{"formula": "FeCo₇", "sg": "Fmmm", "case": "-2% biaxial strain in the (010) plane", "xc": "MACE-MPA-0 (machine-learned potential)", "mean atomic volume [Å³ per atom]": 10.9}
{"formula": "LaTaO₄ (lanthanum tantalate)", "sg": "P-4m2", "xc": "rSCAN", "mean atomic volume [Å³ per atom]": 12.5, "experiment": "LaTaO4 (Cmc21): volume = 13.63 Å³/atom (diffraction)"}
{"formula": "TiTaRuCo", "sg": "P4mm", "xc": "PBE", "mean atomic volume [Å³ per atom]": 14.7}
{"formula": "AlWMo", "sg": "Imm2", "xc": "PBE", "mean atomic volume [Å³ per atom]": 15.7}
{"formula": "In₆P₅As", "sg": "C222", "xc": "PET-OMAD-S (machine-learned potential)", "mean atomic volume [Å³ per atom]": 25.9}
{"formula": "Zr₄C₃N", "sg": "R-3m", "case": "+1.6% biaxial strain in the (10-10) plane", "xc": "PBE", "mean atomic volume [Å³ per atom]": 13.2}
{"formula": "LaScO₃ (lanthanum scandate)", "sg": "P3m1", "case": "at 2 GPa", "xc": "SevenNet-l3i5+D3(BJ) (machine-learned potential)", "mean atomic volume [Å³ per atom]": 13.6, "experiment": "LaScO3 (Pnma) at ambient pressure: volume = 13.31 Å³/atom (diffraction)"}
{"formula": "fluorite-type nickel disilicide", "xc": "LDA", "mean atomic volume [Å³ per atom]": 12.8, "experiment": "volume = 13.17 Å³/atom (diffraction)"}
{"formula": "BaSrHfTiO₆", "sg": "P4/nmm", "case": "-1.5% biaxial strain in the (001) plane", "xc": "PBEsol", "mean atomic volume [Å³ per atom]": 12.9}
{"formula": "Be₂C (beryllium carbide)", "sg": "Fm-3m", "xc": "PET-MAD-S 1.6 (machine-learned potential)", "mean atomic volume [Å³ per atom]": 6.7, "experiment": "volume = 6.77 Å³/atom (diffraction)"}
{"formula": "PbNdZnTaO₆", "sg": "F-43m", "case": "at 10 GPa", "xc": "PBE", "mean atomic volume [Å³ per atom]": 12.4}
{"formula": "TaCo3", "sg": "P63/mmc", "case": "at 5 GPa", "xc": "MACE-MPA-0 (machine-learned potential)", "mean atomic volume [Å³ per atom]": 12.0, "experiment": "TaCo3 (Pm-3m) at ambient pressure: volume = 12.36 Å³/atom (diffraction)"}
{"formula": "LiO (lithium peroxide)", "sg": "P-62m", "xc": "PBEsol", "mean atomic volume [Å³ per atom]": 8.3, "experiment": "LiO (P63/mmc): volume = 8.47 Å³/atom (diffraction)"}
{"formula": "Al₈Se₅S₃", "sg": "Pm", "case": "+2.4% biaxial strain in the (001) plane", "xc": "PET-OMat-S+D3(BJ) (machine-learned potential)", "mean atomic volume [Å³ per atom]": 24.2}
{"formula": "VTiSSe₃", "sg": "Pm", "xc": "PBE+D3(BJ)", "mean atomic volume [Å³ per atom]": 19.0}
{"formula": "L10 iron platinum", "xc": "SevenNet-0 (machine-learned potential)", "mean atomic volume [Å³ per atom]": 14.1, "experiment": "volume = 13.80 Å³/atom (diffraction)"}
{"formula": "SnGe5N8", "sg": "R-3m", "xc": "PBE", "mean atomic volume [Å³ per atom]": 10.8}
{"formula": "WMoS₂Te₂", "sg": "Cm", "xc": "PET-OMAD-S+D3(BJ) (machine-learned potential)", "mean atomic volume [Å³ per atom]": 20.1}
{"formula": "beta-HGaO₂", "sg": "Pmn2₁", "xc": "PBEsol", "mean atomic volume [Å³ per atom]": 7.8, "experiment": "HGaO2 (Pnma): volume = 8.22 Å³/atom (293 K, diffraction)"}
{"formula": "FeMnSSe", "sg": "R3m", "case": "-1.2% biaxial strain in the (10-10) plane", "xc": "MACE-MPA-0 (machine-learned potential)", "mean atomic volume [Å³ per atom]": 17.3}
{"formula": "LuEuGa₂", "sg": "Pbcm", "xc": "PBE+U", "mean atomic volume [Å³ per atom]": 23.9}
{"formula": "InGaN₂", "sg": "P4/mmm", "case": "at 10 GPa", "xc": "SevenNet-l3i5 (machine-learned potential)", "mean atomic volume [Å³ per atom]": 11.1}
{"formula": "rock-salt ZrN", "sg": "Fm-3m", "xc": "RPBE", "mean atomic volume [Å³ per atom]": 12.3, "experiment": "volume = 11.99 Å³/atom (diffraction)"}
{"formula": "EuTiO3", "sg": "Pm-3m", "xc": "SevenNet-0 (machine-learned potential)", "mean atomic volume [Å³ per atom]": 12.2, "experiment": "volume = 11.91 Å³/atom (diffraction)"}